DFT results

rock-salt indium monoselenide (Fm-3m) | optB88-vdW | density of states N(E) averaged over approximately E_F ± 0.2 eV 0.525 states/eV per atom | mean magnitude of the group velocity on the Fermi surface 7.980 10⁵ m/s | E − E(C2/m) 19.76 meV per atom
W2CrO9 (Cmmm) | MS2 | density of states N(E) averaged over approximately E_F ± 0.4 eV 0.241 states/eV per atom
calcium metavanadate (C2/m), under an applied pressure of 1.5 GPa | PBE | orientationally averaged effective hole mass (harmonic average) 3.090 m_0
As1 Au2 O8 P1 (C2), +1% equibiaxial strain in (001) | PBEsol | calculated E_gap 1.66 eV
ordered AlSe0.5S0.5, sheet | PBE | average two-dimensional elastic modulus E_2D 73.75 N/m
Bi4 Cr1 Eu2 Mn1 (Imm2) | PBE | volume 28.1 Å3/atom
N3 Nb2 Ti1 (P4/mmm), +3.38% [110]/[001] shear strain | PET-OMAD-S (machine-learned potential) | strain energy 3.887 meV per atom | τ_shear 3.439 GPa
lonsdaleite (carbon) (P63/mmc), under an applied pressure of 4 GPa | PBEsol | volume 5.6 Å3/atom; vs measured: C (P63/mmc) at ambient pressure: volume = 5.56 Å³/atom (diffraction)
cuprite copper(I) oxide, +4.5% [001]/[110] shear strain | revPBE | calculated E_g (direct) 0.345 eV; vs measured: unstrained Cu2O (Pn-3m): band gap = 2.2 eV (direct)
WMoTe4, sheet, +1% biaxial strain in its plane | PBE | work function φ 4.45 eV
As2 P2 Pb1 Si2 Sn1 (Cm) | PBE | density of states N(E) averaged over approximately E_F ± 0.4 eV 0.360 states/eV per atom
cubic STO (Pm-3m) | revPBE | calculated E_gap 1.95 eV; vs measured: band gap = 3.31 eV (powder, diffuse reflectance)
S4 Sn1 Ti1 (P3m1) | MACE-MPA-0+D3(BJ) (machine-learned potential) | volume 20.6 Å3/atom
hexagonal close-packed rhenium | PBEsol (remark: doubtful) | mean magnitude of the group velocity on the Fermi surface 5.126 10⁵ m/s
Ag1 Co2 (I4/mmm), -1.2% equibiaxial strain in (001) | PBEsol | relative change in the (001) interplanar spacing 1.693 %
IrCo (R-3m) | PBE | density of states N(E) averaged over approximately E_F ± 0.4 eV 1.236 states/eV per atom | maximum spin magnetic moment on a single atom 1.408 Bohr magnetons
ordered Hg0.5Zn0.5S (P63mc), +4.5% [1-100]/[0001] shear strain | r2SCAN | average nearest-neighbor distance ⟨d_NN⟩ 2.387 Å | shortest center-to-vertex distance in the Hg coordination polyhedron 2.526 Å | longest Hg bond length in the first coordination shell 2.536 Å
Sb2STe2 (R3m) | PBE+D3(BJ) (remark: without LO-TO splitting) | highest phonon wavenumber at q = 0 (without LO–TO splitting) 210 cm⁻¹
L10 MnPd (P4/mmm) | LAK (remark: doubtful: the run may have ended in a false, metastable or unconverged electronic or spin state) | density of states N(E) averaged over approximately E_F ± 0.4 eV 0.323 states/eV per atom
Cs1 N12 Rb1 W4 (F-43m) | LDA | volume 16.2 Å3/atom
Pb2GeSe3 (P-3m1), +1.2% shear strain between [0001] and [1-100] | PBE | strain energy 0.551 meV per atom | τ_shear 0.535 GPa
beta-silicon nitride, P63 before optimization | WC | calculated E_g (direct) 4.404 eV; vs measured: Si3N4 (cubic spinel, Fd-3m): band gap = 4.8 eV (powder, soft X-ray absorption and emission spectroscopy)
Fe1 Ni1 (P-6m2) | WC | net magnetic moment μ 1.60 μB per atom; vs measured: Fe0.5Ni0.5 (alloy, Fm-3m): saturation moment per atom = 1.56 μB (single crystal, 300 K, disordered, volume magnetization)
Mo1 S2 Se2 Ti1 (P-6m2) | PBE+D3(BJ) | volume 19.0 Å3/atom